SevenNet-l3i5 (machine-learned potential) run on hexagonal Mn2SbBi (P-6m2) finished: heat of formation = 0.1 eV per atom
DFT (r2SCAN) run on orthorhombic Pb4Te2SSe (Pmmm) (remark: doubtful) finished: average electron effective mass = 0.17 m_0
DFT (r2SCAN) run on tetragonal AlInSb2 (P-4m2), neutral Sb monovacancy (V_{Sb}), periodic cell with 32 atoms finished: average outward relaxation of the first-neighbor shell around the defect = -0.139 Å, greatest distance moved by any host atom = 0.695 Å
DFT (LDA) run on CoTe2 (P-3m1), sheet, 3 layers finished: mean density of states in a window of roughly ±0.2 eV centred on EF = 0.576 states/eV per atom
DFT-PBEsol run on orthorhombic Zr2HfCN2 (Imm2), (0 1 0) facet, film 4.6 angstroms in thickness finished: surface energy per unit area = 1.8 J/m2
r2SCAN+D3(BJ) run on thorite (ThSiO4) finished: atomic volume = 13 Å³/atom [experimental value: volume 13.39 Å³/atom (diffraction)]
DFT-PBEsol run on monoclinic Al3GaIn2N6 (Cm), neutral In monovacancy (V_{In}) (site 2 of 2), periodic cell with 36 atoms finished: total magnetization of the cell = 3.001 μB, maximum atom-resolved spin moment = 0.451 μB
vdW-DF-cx run on V2TaMoC4 (C2/m), (010) surface, 6.0 Å film finished: vacuum work function = 4.2 eV
DFT-PBE run on orthorhombic Al4GaAs5 (Imm2), (1 0 0) facet, film 6.1 angstroms in thickness finished: VBM depth below vacuum = 5.3 eV
EAM (force field) run on face-centered cubic Au, (1 1 1) facet, film 14.1 angstroms in thickness finished: surface energy per unit area = 0.8 J/m2 [experimental value: Au (Fm-3m): mean surface energy 1.35 J/m² (solid-vapor interface)]
DFT-PBEsol run on w-InN, Ti incorporated on the In sublattice (Ti_{In}), 1/18 substitution finished: ΔE_sub = -3.1 eV
DFT-PBEsol run on tetragonal IrNa4O4 (I4/m) (remark: doubtful: a missing or small moment may come from starting with too little spin, or none) finished: Ir–neighbour distance averaged over the 4 closest atoms = 1.915 Å
DFT (r2SCAN) run on rocksalt ScS (Fm-3m), (1 1 0) facet, film 3.6 angstroms in thickness finished: mean density of states in a window of roughly ±0.2 eV centred on EF = 0.920 states/eV per atom
DFT-PBE run on triclinic SnSi2Ge3 (P1) finished: theoretical occupied-unoccupied gap = 0.050 eV
DFT-PBE run on orthorhombic CoMnF4 (Cmm2), O incorporated on the F sublattice (O_{F}) (next to 2 Co and 1 Mn), 1/16 substitution finished: unit-cell parameter a = 6.838 Å, b = 6.714 Å, c-axis lattice parameter = 3.248 Å, ⟨d⟩ from the doped site to its 3 NNs = 1.907 Å, relative change in volume per atom = -2.515 %
r2SCAN+rVV10 run on AlBN2 (Pmc21) (remark: doubtful: it includes the strain energy of another functional's geometry) finished: ΔE_mix vs. P63mc AlN and P63mc BN = 254.7 meV/atom
DFT-PBE run on PbSnSTe (R3m), neutral Te vacancy, 28-atom cell finished: average outward relaxation of the first-neighbor shell around the defect = -0.092 Å, greatest distance moved by any host atom = 0.403 Å
DFT-PBE run on Bi2Sb4Te5Se4, sheet (remark: doubtful) finished: CBM depth below vacuum = 4.7 eV
DFT-PBEsol run on Sn3GeTeS3Se4, sheet (remark: doubtful: the cell and its end members may not have kept one structure) finished: alloy formation energy referenced to the corresponding Sn3GeS4Se4 and Sn3GeTe4Se4 sheets = -1.492 meV/atom
DFT-PBE run on Pt2Mo, (001) film, roughly 12 Å in thickness, outermost Pt sites occupied by Pd finished: vacuum work function = 4.8 eV
optB88-vdW run on tetragonal Ga4P3As (P-4m2), neutral P monovacancy (V_{P}) (site 2 of 2), periodic cell with 32 atoms (remark: doubtful) finished: total magnetization of the cell = 0.001 μB, maximum atom-resolved spin moment = 0.000 μB
DFT-PBEsol run on GeAsSe, neutral As monovacancy (V_{As}) in a sheet, periodic cell with 24 atoms finished: vertical height h between the lowest and highest atoms = 3.717 Å, average outward relaxation of the first-neighbor shell around the defect = -0.036 Å, greatest distance moved by any host atom = 0.832 Å
DFT-PBEsol run on monoclinic AlBNP (Cm), (0 1 0) facet, film 4.6 angstroms in thickness finished: vacuum work function = 4.4 eV
PBE+D4 run on cubic AlAgLi2 (F-43m), (1 1 0) facet, film 11.0 angstroms in thickness finished: vacuum work function = 3.8 eV